DFT results

Compound & Space group & System & Functional & Remark & Result & observed \\
\hline
KNaZn$_{2}$P$_{2}$ & Pmma & - & r2SCAN & without LO-TO splitting & top zone-centre optical mode 361 cm⁻¹ & - \\
Na$_{2}$NiP$_{2}$ & P2$_{1}$/c & - & r2SCAN & - & average volume per atom 16.3 Å3/atom & - \\
TiFe & Pm-3m & - & r2SCAN & - & spectral bandwidth of optical hyperbolicity 0.00 eV; C* 1; perceptual lightness L* 81; a* 1; color coordinate b* -1; minimum plasma energy over polarizations 3.72 eV & - \\
La$_{2}$Zn & I4/mcm & - & r2SCAN & - & average volume per atom 28.5 Å3/atom & - \\
FeOCl-type zirconium nitride bromide & - & - & rev-vdW-DF2 & - & average volume per atom 21.6 Å3/atom & volume 21.37 Å³/atom (diffraction) \\
Cu2WSe4 & I-42m & - & HSE06+D3 & - & magnetic moment 0.00 μB/atom & - \\
MgH$_{3}$SCl$_{3}$ & Pm & - & r2SCAN & - & calculated band gap 4.73 eV & - \\
Sc2O3 & R-3c & - & DD-r2SCANH & - & calculated band gap 6.96 eV & Sc2O3 (Ia-3): band gap 6.0 eV (approximate) \\
quartz-type boron arsenate & - & - & PBEsol & - & mass density 3.98 g/cc & density 4.004 g/cm³ (high-pressure trigonal, quartz type, calculated from X-ray cell) \\
CsBaBi & P6$_{3}$/mmc & - & r2SCAN+rVV10 & - & mass density 6.15 g/cc; formation energy ΔE$_{cp}$ relative to the most competing phases -43 meV/atom; cohesive energy 2.79 eV atom⁻¹ & - \\
ThNb$_{2}$Si$_{2}$C & P4/mmm & - & r2SCAN+rVV10 & - & mass density 7.84 g/cc; formation energy ΔE$_{cp}$ relative to the most competing phases 40 meV/atom; cohesive energy 6.91 eV atom⁻¹; density of states at the Fermi level 0.54 per eV per atom & - \\
Li$_{5}$N$_{2}$H & Imm2 & - & r2SCAN & - & average volume per atom 10.8 Å3/atom & - \\
HfBCl & P-3m1 & - & r2SCAN+rVV10 & - & solar absorptance α$_{s}$ (flat surface) 56 %; plasmonic figure of merit −ε′/ε″ at 633 nm 0.00; reflectance at 633 nm 32 %; polarization contrast in reflectance at 633 nm 3 points & - \\
Tl$_{2}$HfF$_{6}$ & P-3m1 & - & r2SCAN & without LO-TO splitting & top zone-centre optical mode 582 cm⁻¹ & - \\
CuHgAlSe$_{3}$ & Cm & - & HSE06 & - & calculated lowest direct bandgap 0.91 eV; mass density 6.04 g/cc; formation energy ΔE$_{cp}$ relative to the most competing phases 22 meV/atom & - \\
Be$_{2}$Nb$_{2}$O$_{5}$ & R3m & temperature: 300, grain: 20 & Boltzmann equation in PET-MAD, on a structure that the potential relaxed and DFT didn't & - & orientationally averaged lattice thermal conductivity κ$_{lat}$ with grain-boundary scattering (d = 20 nm, T = 300 K, ML potential, BTE) 13.45 W/m·K & - \\
NaNbN$_{2}$ & Cm & - & r2SCAN & - & mass density 4.94 g/cc; formation energy ΔE$_{cp}$ relative to the most competing phases -242 meV/atom; cohesive energy 5.26 eV atom⁻¹ & - \\
RuGaAl & I4mm & - & r2SCAN & - & average volume per atom 13.8 Å3/atom & - \\
tungsten dioxydiiodide & I4/mmm & - & optB86b-vdW & - & magnetic moment 0.00 μB/atom & - \\
NbP2 & C2/m & - & r2SCAN & - & calculated band gap 0.00 eV & - \\
CaMgPd$_{2}$ & P4/mmm & - & r2SCAN & - & mass density 6.22 g/cc; cohesive energy 3.64 eV atom⁻¹; density of states at the Fermi level 0.386 per eV per atom & - \\
ZnWN$_{2}$ & R3m & - & r2SCAN+rVV10 & - & m$_{h}$* along the heaviest direction 0.56 m_0; splitting between the top two valence bands at the VBM 3.00 eV; smallest splitting between the lowest and next conduction bands near the conduction band minimum 2.01 eV; minimum energy spacing between the highest and second-highest valence bands near the band edge 3.00 eV; limited electron density-of-states effective mass 1.80 m_0 & - \\
Ag4ICl5 & C2/m & - & r2SCAN & - & average volume per atom 23.8 Å3/atom & - \\
CaB$_{3}$O$_{5}$F & P2$_{1}$ & - & r2SCAN, of the electrons alone, at long wavelengths & - & refr. index 1.577; birefringence δ 0.106 & - \\